Computed values

crystal  symmetry  system  experimental value  functional  remark  mean atomic volume [A^3/atom]
Al4MgRh5  P4/mmm, #123  -  -  PET-OMat-S (machine-learned potential)  -  14
dichromium boride  I4/mcm, #140  +1% (001) biaxial strain  unstrained Cr2B (I4/mcm): volume 9.67 Å³/atom (diffraction)  GGA-PBEsol  -  9
ZnMgSe2  P1  -  -  HSE  -  25
carbon disulphide  Pnma, #62  at a pressure of 1.5 GPa  -  HSE06+D3(BJ)  -  22
Ag3NiCo3Ru  P1, #1  P1-ordered, unlike-pair fraction 43%  -  MACE-MPA-0 (machine-learned potential)  -  14
Al3Ti4  P6/mmm, #191  under uniaxial strain of -1% in the [11-20] direction  -  EAM (force field)  -  17
Sr2Pd4As3Bi  P-4m2, #115  -  -  GGA-PBEsol  -  21
Zr2GeAs3  P-4m2  -  -  HSE  -  19
SnGe4Se5  Immm  +1% uniaxial strain along [001]  -  GGA-PBEsol  -  23
Co5RuW2  Amm2, #38  under uniaxial strain of +3% in the [010] direction  -  GGA-PBEsol  -  12
Sc4SbTe2Se  I4/mmm, #139  -  -  r²SCAN  -  24
CuGaSnSe4  I-4  -  -  r²SCAN  -  25
Ca5Li2  C2/c  -  -  GGA-PBEsol  -  35
GaPu  P4/mmm, #123  -  -  GGA-PBEsol  not the ground state  20
SnAlTa4  I422, #97  -  -  MS1  -  18
thulium oxysulfide  P-3m1, #164  -  volume 15.90 Å³/atom (diffraction)  PET-OMat-S (machine-learned potential)  -  16